We ran hybrid DFT (HSE06) on triclinic TlHgInBr₃Cl₃ (space group P1) and found that its calculated energy gap is 3.59 eV.
We ran DFT (r2SCAN) on MgIrCuAl (space group F-43m) (remark: doubtful: the k-mesh, or the interpolation on it, may be too coarse) and found that its near-Fermi-level density of states (DOS, window half-width ≈ 0.4 eV) is 0.359 states/eV per atom.
We ran hybrid DFT (HSE06) on Hf incorporated on the Zr sublattice in hexagonal ZrNi₃Ge₂ (space group P6₃/mmc) (1/6 substitution) and found that its substitutional energy is 0.31 eV.
When orthorhombic Sr₅Ga₂Sb (space group Fmmm) is calculated with r2SCAN+D3(BJ), the near-Fermi-level density of states (DOS, window half-width ≈ 0.4 eV) is 0.806 states/eV per atom.
When Cd incorporated on the Sn sublattice in hexagonal ZrIrSn (space group P-62c) (1/12 substitution) is calculated with DFT (PBEsol) (remark: doubtful), the substitutional energy is 0.99 eV.
We ran DFT (PBEsol) on a (10-10)-oriented hexagonal BaCa₃Pd surface (space group P6₃/mmc) (14.1 Å thick film) and found that its work function Φ is 2.55 eV.
We ran DFT (PBEsol) on Hg incorporated on the In sublattice in tetragonal Ti₃Ir₄In (space group P4/mmm) (1/4 substitution) and found that its substitutional energy is 0.78 eV.
When a (010)-oriented monoclinic Ti₄TaMn surface (space group C2/m) (8.9 Å thick film) is calculated with DFT (r2SCAN), the near-Fermi-level density of states (DOS, window half-width ≈ 0.2 eV) is 1.115 states/eV per atom.
We ran DFT (PBEsol) on the (110) surface of NbNiSn (space group F-43m) (6.3 Å film) and found that its work function Φ is 4.58 eV.
We ran DFT (LDA) on a (100)-oriented monoclinic TiGeO₄ surface (space group C2/m) (9.3 Å thick film) and found that its E_vac − E_CBM is 4.36 eV.
We ran DFT (r2SCAN) on Nb incorporated on the Sn sublattice in orthorhombic strontium orthostannate (space group Cmce) (1/4 substitution) and found that its substitutional energy is -2.50 eV.
We ran HSEsol on a (110)-oriented monoclinic MgAg₈Sn₂ surface (space group C2/m) (7.9 Å thick film) and found that its near-Fermi-level density of states (DOS, window half-width ≈ 0.2 eV) is 0.352 states/eV per atom.
When ZnWO4 (space group P2/c) is calculated with DD-RSH-CAM, the calculated max. energy gap near E_F is 5.578 eV and the calculated ε(lowest unoccupied) − ε(highest occupied) is 5.578 eV.
When a neutral Ti self-interstitial in trigonal TiSn₄S₁₀ (space group P-3m1) (calculated in a cell of 45 atoms) is calculated with HSE06+D3(BJ), the calculated max. energy gap near E_F is 0.744 eV and the calculated ε(lowest unoccupied) − ε(highest occupied) is 0.000 eV.
We ran hybrid DFT (HSE06) on P incorporated on the Se sublattice in tetragonal Pd₈Zn₂Se (space group P4/mmm) (1/4 substitution) and found that its substitutional energy is -1.08 eV.
When the neutral Ru vacancy (next to 3 Ga and 5 Ti) in trigonal Ti₂Ru₃Ga (space group P-3m1) (36-atom cell, μ_i = μ_i(pure element)) is calculated with DFT (PBEsol), the energy of formation is 2.24 eV.
When a (11-20)-oriented hexagonal CsZnAs surface (space group P-6m2) (6.3 Å thick film) is calculated with r2SCAN+SOC, the E_vac − E_CBM is 2.17 eV.
When Se substituting for F (2-fold site) in a sheet of PtOF2 (1 in 16) is calculated with DFT (LDA) (remark: doubtful: it includes the strain energy of another functional's geometry), the substitutional energy is 2.19 eV.
When the neutral In vacancy (12-fold site) in tetragonal CaIr₂In₇ (space group I4/mmm) (calculated in a cell of 30 atoms) is calculated with DFT (PBEsol), the near-Fermi-level density of states (DOS, window half-width ≈ 0.4 eV) is 0.537 states/eV per atom.
We ran DFT (r2SCAN) on the neutral Nb vacancy (site 2 of 4) in orthorhombic Nb₃As₂P (space group Imm2) (calculated in a cell of 36 atoms) and found that its mean radial displacement of the defect's first coordination shell (positive outward) is 0.000 Å and its maximum host-atom displacement is 0.080 Å.
When the neutral Au vacancy in orthorhombic Ir₂AuZn₄ (space group Cmmm) (28-atom cell, μ_i = μ_i(pure element)) is calculated with DFT (r2SCAN), the energy of formation is 0.47 eV.
When trigonal TaMoSi₂C₄ (space group P3m1) is calculated with DFT (PBEsol), the near-Fermi-level density of states (DOS, window half-width ≈ 0.2 eV) is 0.391 states/eV per atom, the Hill shear modulus is 81.31 GPa, the Young's modulus E in the Hill approximation is 217.4 GPa, the C11 is 378.2 GPa, the C12 is 130.7 GPa and the C13 is 130.7 GPa.
We ran BEEF-vdW on a (100)-oriented tetragonal ordered In₀.₈Al₀.₂Sb surface (space group I-4m2) (4.6 Å thick film) and found that its ionisation energy is 5.01 eV.
We ran v2-sregTM on ZrGa2Al (space group I-4m2) and found that its near-Fermi-level density of states (DOS, window half-width ≈ 0.4 eV) is 0.305 states/eV per atom.
We ran DFT (r2SCAN) on the neutral Ge vacancy (10-fold site) in rhombohedral PdNi₂Ge₄ (space group R-3m) (calculated in a cell of 28 atoms) and found that its mean radial displacement of the defect's first coordination shell (positive outward) is -0.022 Å and its maximum host-atom displacement is 0.297 Å.
When F incorporated on the Cl sublattice in trigonal KLiPdCl₆ (space group P312) (1/36 substitution) is calculated with PET-MAD-S 1.6 (machine-learned potential), the substitutional energy is -1.44 eV.
We ran hybrid DFT (HSE06) on the neutral Se vacancy (site 1 of 2) in rhombohedral La₈GeSe₄S₃ (space group R-3m) (calculated in a cell of 32 atoms) and found that its near-Fermi-level density of states (DOS, window half-width ≈ 0.4 eV) is 0.417 states/eV per atom.
When a (010)-oriented orthorhombic V₄Ni₂P₃ surface (space group Amm2) (15.7 Å thick film) is calculated with HISS, the calculated energy gap is 0.00 eV.
When tetragonal Cu₂ZnCl₄ (space group I-42m) is calculated with DFT (PBEsol), the static ε_r is 6.2.
When a (11-20)-oriented hexagonal CsSnSb surface (space group P6₃mc) (6.7 Å thick film) is calculated with WC (remark: doubtful: it includes the strain energy of another functional's geometry), the specific surface energy is 0.32 J m⁻².
We ran DFT (r2SCAN) on orthorhombic MnNiGe (space group Pnma) and found that its lattice parameter a is 6.112 Å, its lattice parameter b is 3.662 Å and its lattice parameter c is 7.053 Å. Experimentally, it has a = 6.041, b = 3.717, c = 7.078 Å (100 K, synchrotron powder XRD, on the paper's own axes).
When B incorporated on the Zn sublattice in orthorhombic copper zinc silicon selenide (space group Pmn2₁) (1/4 substitution) is calculated with r2SCAN+D3(BJ)-ATM, the calculated max. energy gap near E_F is 0.421 eV and the calculated ε(lowest unoccupied) − ε(highest occupied) is 0.000 eV. In the lab, undoped Cu2ZnSiSe4 (orthorhombic, wurtzite-derived, Pmn21) shows a band gap of 2.2 eV.